Calculated properties

[AM05] CuCoSi2As2 (R3m, rhombohedral): calculated energy gap = 0.00 eV
[rev-vdW-DF2] PbCdSe2 (P-6m2), on the lattice of PbZnSe2: calculated energy gap = 0.00 eV
[hybrid DFT (HSE06)] ZrHfPb2O6 (Fm-3m, cubic): calculated energy gap = 3.49 eV
[vdW-DF] MnFeSSe (R3m, rhombohedral), (10-10) in-plane biaxial strain of +1.2%: calculated energy gap = 0.00 eV
[HSE06@PBE] GeSiO4 (P321, trigonal), ε_[0001] = +2%, uniaxial: calculated energy gap = 5.45 eV
[HSE03] FeCl2, sheet, on the lattice of FeBr2 (remark: doubtful: the run may have ended in a false, metastable or unconverged electronic or spin state): calculated energy gap = 0.00 eV
[DFT-PBE] SnAgLi2 (Fm-3m, cubic): calculated energy gap = 0.00 eV
[DFT-PBEsol] Zn2MgO3 (Cmc21, orthorhombic), Cmc21 site ordering, fraction of unlike pairs = 56%: calculated energy gap = 1.37 eV [expt.: Zn2MgO3 (alloy, P63mc): band gap = 3.99 eV (film, optical transmission)]
[HSE06@PBE] ZrSiO4 (Cmmm), at 3 GPa: calculated energy gap = 3.42 eV [expt.: ZrSiO4 (I41/amd) at ambient pressure: band gap = 7.1 eV (estimate from synchrotron-excited luminescence spectra)]
[GFN1-xTB (tight binding)] Ge5Si3 (P3m1, trigonal), (0001) in-plane biaxial strain of -1.2%: calculated energy gap = 0.18 eV
[hybrid DFT (HSE06)] SiGe7 (P-43m, cubic), (111) in-plane biaxial strain of -0.8%: calculated energy gap = 0.77 eV
[DFT-PBEsol] delafossite LuAgO2 (R-3m): calculated energy gap = 2.16 eV